At the r²SCAN level, Mn3WSe6 (R3) shows a shear modulus of 26 GPa and a Young's modulus of 67 GPa.
At the r²SCAN level, Zn8TiSi7Sb16 (100) (I-4) shows a surface energy γ of 0.63 J/m².
According to HSE, FeSbS (P21/c) has a calculated band gap of 1.35 eV.
According to r²SCAN, the (101) surface of PrBeN (Cmcm) has a surface energy γ of 1.03 J/m².
At the r²SCAN level, Pt3Sc2Si5 (Ibam) shows a shear modulus of 51 GPa and a Young's modulus of 138 GPa.
At the HSE level, orthorhombic CaKCl3 shows a calculated E_g^dir of 7.10 eV.
At the r²SCAN level, Mn4Sr7O15 (P21/c) shows a ρ_calc of 5.26 g/cm^3 and a cohesive energy per atom of 5.37 eV/atom.
According to r²SCAN, BaZnB2O5 (C2) has a magnetic moment of 0.00 μB per atom.
According to r²SCANh, CuK2Sb (Cmcm) has a calculated E_g^dir of 2.01 eV, a calculated band gap in the presence of spin-orbit coupling of 1.82 eV, a ρ_calc of 3.36 g/cm^3 and a formation energy ΔE_cp relative to the most competing phases of -6 meV/atom.
According to r²SCAN, PbSnTe2 (P4/mmm) has an enthalpy of formation of -0.38 eV/atom.
At the r²SCAN level, orthorhombic antiperovskite Ca3AsN shows an enthalpy of formation of -1.30 eV/atom.
At the r²SCAN+U level, the neutral V_O defect in AuMn6As7O24 (P21/m) shows a total magnetic moment change ΔM upon vacancy formation of 0.00 μB.
According to r²SCAN+U, β-V2Zn2O7 (C2/m) has a calculated band gap of 2.42 eV.
According to r²SCAN+rVV10, MoMg3O6 (R3) has a volume of 10.3 A^3/atom.
At the r²SCAN level, Ta2Se (P4/nmm) shows an incompressibility of 65 GPa.
At the r²SCAN+rVV10 level, orpiment (As2S3) shows a ρ_calc of 3.46 g/cm^3, a formation energy ΔE_cp relative to the most competing phases of -27 meV/atom and a cohesive energy per atom of 3.24 eV/atom. When As2S3 (P21/c) is measured, the density is 3.43 g/cm³ (orpiment, 298 K). When As2S3 (phase not stated) is measured, the cohesive energy is 3.32 eV per atom (heats of formation).
According to r²SCAN+rVV10, RuIn7Hg16Ag8Se32 (P1) (remark: the magnetic order is undecided) has a largest atomic magnetic moment of 0.47 μB, a J_s of 0.00 T, an unsigned degree of spin polarisation at E_F of 0.00 % and an energetic preference for ferromagnetism over the lowest-lying alternative ordering of -3 meV per magnetic atom.
At the r²SCAN level, NbSi (Cmcm) shows a volume of 15.3 A^3/atom.
At the r²SCAN level, ZrHf5N6 (101) (C2/m) shows a surface energy γ of 1.63 J/m².
According to HSE06+D3, AgCdAlTe3 (Cm) has a calculated band gap of 1.45 eV.
According to r²SCAN+rVV10, SrHfB2O6 (R-3) has a volume of 12.0 A^3/atom.
According to HSEsol, SnCu2Tl2S4 (Ibam) has a volume of 22.2 A^3/atom. When it is measured, the volume is 22.58 Å³/atom (175 K, diffraction).
At the an estimate of Ce³⁺'s light (r²SCAN+U ΔSCF and a learned potential's force constants, scaled to measurement) level, GdLiO2 (Pnma) shows an estimated Ce³⁺ 5d→4f emission energy of 2.42 eV.
According to r²SCAN, Zn3Sr4Ge (Pmm2) has an incompressibility of 29 GPa.